First-principles data

Within DFT (PBEsol), GaAlB3N5 [R3m] (+1.5% biaxial strain in the (11-20) plane) is found to have a calculated smallest direct gap of 2.954 eV. CuK5Se3 [P-62m] (biaxial ε∥ = +1.5%, (0001) plane) was studied in hybrid DFT (HSE06), where its calculated smallest direct gap equals 1.623 eV. Within HSEsol, Hf2O8TiZr [Cmmm] (biaxial ε∥ = +2.4%, (010) plane) is found to have a calculated smallest direct gap of 4.092 eV. Mg2N4SiSn [C2] (under 12 GPa pressure) was studied in HSE06@PBE, where its calculated smallest direct gap equals 3.964 eV. Within DFT (LDA), Cd6S2Se3Te [P31m] (uniaxial [0001] strain of +1.2%) is found to have a calculated smallest direct gap of 0.553 eV. Within SCC-DFTB (tight binding), hexagonal diamond Si (biaxial ε∥ = -0.75%, (0001) plane) is found to have a calculated smallest direct gap of 1.319 eV. Experimentally, unstrained Si (phase not stated) has a smallest direct gap of 3.4 eV (4.2 K, at the Γ point). Within DFT (PBE), CdO2Zn [Pmc21] (uniaxial [100] strain of +0.5%) (remark: doubtful: the gap is so narrow that the bands may be crossed or inverted) is found to have a calculated smallest direct gap of 0.086 eV. 2H-CuGaO2 was studied in r2SCANh, where its calculated smallest direct gap equals 3.260 eV. In the lab, CuGaO2 (Pna21) shows an optical gap of 1.47 eV (at an unstated temperature, by diffuse reflectance, on a powder). ScGaAl2O6 [Cm] was studied in HSE06+D3(BJ), where its calculated smallest direct gap equals 5.861 eV. Within PBE0, Sr3HfTi2O9 [P4/mmm] is found to have a calculated smallest direct gap of 4.320 eV. Within hybrid DFT (HSE06), AlGa2N4Sc [P-42m] (under 8 GPa pressure) is found to have a calculated smallest direct gap of 4.534 eV. Ge4SSe2Te [Pm] (uniaxial [001] strain of +4.5%) was studied in hybrid DFT (HSE06), where its calculated smallest direct gap equals 1.007 eV. Within HSE06@PBE, AsLi3Te4 [I-42m] (lattice fixed to that of Li3PTe4) is found to have a calculated smallest direct gap of 1.363 eV. NaYF4 [R-3m] (at 7.5 GPa) was studied in GW (G₀W₀@PBEsol), where its calculated smallest direct gap equals 10.91 eV. Within GLLB-SC, Cs2F4Hg [I4/mmm] (biaxial ε∥ = +1.5%, (001) plane) is found to have a calculated smallest direct gap of 5.807 eV. Within DFT (PBEsol), CaO8Ta2Zr [C2] is found to have a calculated smallest direct gap of 3.666 eV.